Simulation summary

With DFT-PBE, we obtain for MnVP2 (P-3m1, #164) a formation energy of -0.7 eV/atom. Calculations on hcp Ru (P63/mmc) (+3.38% shear strain between [0001] and [1-100]) with DFT-PBEsol (remark: without LO-TO splitting) yield a highest optical phonon frequency at Γ of 268 1/cm. In the lab, unstrained TiO2 (P42/mnm) shows a volume of 10.40 Å³/atom (diffraction). With GFN1-xTB (tight binding), we obtain for TiO2 (P3121) (-2% biaxial strain in the (0001) plane) (remark: doubtful) a cell volume per atom of 17 Å^3/atom. Calculations on InPS4 (I-4) with DFT-PBEsol yield a bulk modulus K of 27 GPa. Calculations on wurtzite cadmium(II) sulfide (-2.4% biaxial strain in the (0001) plane) with WC yield a strain-induced change in total energy of 8.752 meV per atom and a ⟨σ∥⟩ (tension positive) of -2.351 GPa. Calculations on corundum-type indium sulphide with PET-OMat-S (machine-learned potential) yield a wavenumber of the lowest-lying optical phonon at the Brillouin zone centre (negative if imaginary) of 55.69 1/cm. With PBE+D3(BJ), we obtain for B4N3P (P-6m2) a cell volume per atom of 11 Å^3/atom. When unstrained BN (h-BN, P63/mmc) is measured, the band gap is 5.9 eV (approximate). With GW (G0W0@PBEsol), we obtain for h-boron nitride (P6_3/mmc, #194) (+3% uniaxial strain along [11-20]) a theoretical bandgap energy of 5.0 eV. With DFT-PBE, we obtain for GaB2P3 (P3m1, #156) a cell volume per atom of 15 Å^3/atom. Calculations on TaVS5 (Pm, #6) (at 7.5 GPa) with DFT-PBE (remark: doubtful: it relaxed to a cell whose proportions differ from the given one's by over 8%) yield a cell volume per atom of 18 Å^3/atom. Calculations on CuInSSe (Pmm2, #25) (-0.75% uniaxial strain along [100]) with DFT-PBEsol yield a cell volume per atom of 22 Å^3/atom. Calculations on WMo2Si6 (C222, #21) with HSEsol yield a theoretical minimum direct energy gap of 1.092 eV. With DFT-PBEsol, we obtain for NaScO2 (I4_1/amd, #141) (at 3 GPa) (remark: without LO-TO splitting) a highest optical phonon frequency at Γ of 496 1/cm. Calculations on CdI2-type rhodium ditelluride with vdW-DF (remark: doubtful: it relaxed to a cell whose proportions differ from the given one's by over 8%) yield a D(E) averaged from about 0.2 eV below to about 0.2 eV above EF of 0.636 states/eV per atom. Calculations on IrPtGeSi (Pm, #6) (-3% biaxial strain in the (001) plane) with PET-OMAD-S (machine-learned potential) yield a cell volume per atom of 15 Å^3/atom. As measured, LiTaO3 (R3c) has a bulk modulus of 126.36 GPa (trigonal, 298 K, Hill average of measured adiabatic single-crystal elastic constants). With DFT (LDA), we obtain for ferroelectric LiTaO3 (R3c) a bulk modulus K of 140 GPa.